DFT results

[r²SCAN+rVV10] Sn₂Mg₂As₃P [#5]: formation energy = -0.4 eV per atom
[r2SCAN meta-GGA] La4O4Se3 [Amm2]: formation energy = -3.1 eV per atom
[r2SCAN meta-GGA] PbNiY [#186]: formation energy = -0.5 eV per atom
[r2SCAN meta-GGA] GaBa₂GeP [#11]: formation energy = -0.9 eV per atom
[r2SCAN meta-GGA] Al₁₂Mg₁₆Y [#217]: formation energy = -0.1 eV per atom
[r2SCAN meta-GGA] Rh₂CaP₂ [#139]: formation energy = -1.1 eV per atom
[HSE06 hybrid DFT] Mg2ZnP2 [P3m1]: formation energy = -0.6 eV per atom
[HSE06 hybrid DFT] Au₃AsS₄ [#31]: formation energy = 0.1 eV per atom
[r2SCAN meta-GGA] Ir₂Ca₁₃ [#2]: formation energy = -0.2 eV per atom
[r2SCAN meta-GGA] Pd5Sn7 [C2]: formation energy = -0.4 eV per atom
[DFT (PBEsol)] YGe2 [Cmmm]: formation energy = -0.7 eV per atom
[r2SCAN meta-GGA] B2 RhSc: formation energy = -1.1 eV per atom; vs experimental value: formation enthalpy -189 kJ/mol